First-principles data

| Compound | Space group | Case | Theory | Remark | Result | measured |
|---|---|---|---|---|---|---|
| Zr3Ta5C8 | #8 | V_Zr^× center (site 3 of 3), 48-atom cell, from the pure elements | HSE | doubtful: it includes the strain energy of another functional's geometry | E_f 7.99 eV | - |
| tetragonal double perovskite Sr2ZnWO6 | - | Sc_Sr center, 1 in 6 | AM05 | - | total spin magnetic moment of the cell 0.997 Bohr magnetons; largest atomic spin magnetic moment 0.247 Bohr magnetons | - |
| tetragonal Fe2B | - | C_B center, 1 in 8 | r²SCAN+rVV10 | - | average DOS within approximately ±0.4 eV of the Fermi level 0.458 states/eV per atom; near-E_F spin polarization -43.45 %; total spin magnetic moment of the cell 36.78 Bohr magnetons; largest atomic spin magnetic moment 2.509 Bohr magnetons | - |
| 9R Cu | - | - | r²SCAN | - | length of lattice vector a 2.521 Å; c 18.70 Å; ρ_calc 9.226 g cm⁻³; nearest-neighbor distance averaged over all atoms 2.521 Å; minimum interatomic distance 2.521 Å | Cu (Fm-3m): density = 8900 kg/m³ (300 K) |
| InAl2P3 | #9 | - | HSE | - | calculated bandgap energy 2.34 eV | - |
| AgAuCu2F12 | C2 | - | SevenNet-l3i5 (machine-learned potential) | - | E_f -1.22 eV atom⁻¹ | - |
| ScInTe2 | #160 | - | r²SCAN+SOC | - | average DOS within approximately ±0.4 eV of the Fermi level 0.233 states/eV per atom | - |
| In3SbS6(010) | #11 | 7.7 Å film | HSE | doubtful: it includes the strain energy of another functional's geometry | specific surface energy 0.23 J/m^2 | - |
| ZrCoSi3 | #65 | - | GGA-PBEsol | - | average DOS within approximately ±0.2 eV of the Fermi level 0.310 states/eV per atom; G_Hill 98.80 GPa; Young's modulus (Voigt–Reuss–Hill average) 246.9 GPa; Poisson's ratio (Voigt–Reuss–Hill average) 0.250; longitudinal sound speed in the polycrystalline material 7.468 km s⁻¹; polycrystalline shear wave velocity 4.314 km s⁻¹ | - |
| Nb2Rh3Zn | #123 | V_Zn^× center, 24-atom cell | HSE | - | average DOS within approximately ±0.4 eV of the Fermi level 0.670 states/eV per atom | - |
| ZrGe2 | #11 | - | HSE | - | calculated bandgap energy 0.00 eV | ZrGe2 (oC12 (ZrSi2), Cmcm): band gap = 0 eV (a metal, no gap) |
| HoB12(001) | #225 | 3.7 Å film | r²SCAN | - | largest atomic spin magnetic moment 3.649 Bohr magnetons | - |
| La2Cu3Ga | #69 | Pd_Cu center (site 2 of 2), 5.56% Pd | HSE | - | average DOS within approximately ±0.4 eV of the Fermi level 0.655 states/eV per atom | - |
| CaVO2 | #12 | Ti_V center, 1 in 8 | r²SCAN | - | calculated largest E_g near the Fermi energy 0.450 eV; calculated ε(lowest unoccupied) − ε(highest occupied) 0.450 eV | - |
| Mg2Zr6Co3Ru5 | Pm | - | MACE-MPA-0 (machine-learned potential) | - | enthalpy of mixing ΔH_mix from the R-3m end members MgZr3Ru4 and MgZr3Co4 -3.65 meV/atom | - |
| Y6PtZn5(010) | #65 | 14.9 Å film | GGA-PBEsol | - | work function 3.57 eV | - |
| Pd3Au3Ag3InSn5 | #146 | - | r²SCAN+SOC | doubtful: it includes the strain energy of another functional's geometry | E_f -0.13 eV atom⁻¹ | - |
| Ti2VSi2Ge | #65 | - | GGA-PBEsol | without LO-TO splitting | ω_max(Γ) 391 cm⁻¹ | - |
| NbIr4Al5 | P4/mmm | (110) surface, 4.2 Å film | GGA-PBEsol | - | average DOS within approximately ±0.2 eV of the Fermi level 0.636 states/eV per atom | - |
| Sr2AuIn7 | #99 | - | r²SCAN | - | length of lattice vector a 4.694 Å; c 12.51 Å | - |
| Cu3Sn(0001) | #194 | 6.4 Å film | r²SCAN | - | calculated bandgap energy 0.00 eV | bulk Cu3Sn (Cmcm): band gap = 0 eV (metallic, no gap) |
| TiIrZnGa | F-43m | - | HISS+SOC | - | calculated min. direct gap 1.143 eV | - |
| Ca6Zn5Ga(010) | #65 | 15.3 Å film | r²SCAN | - | nearest-neighbor distance averaged over all atoms 3.070 Å; distance between the top and bottom atomic planes of the slab 13.08 Å; minimum interatomic distance 2.997 Å | - |
| Ga3Al5P8 | Amm2 | Si substituting for Ga (site 2 of 2), 1 in 6 | PBEsol+D3(BJ) | doubtful: it includes the strain energy of another functional's geometry | substitutional energy 1.01 eV | - |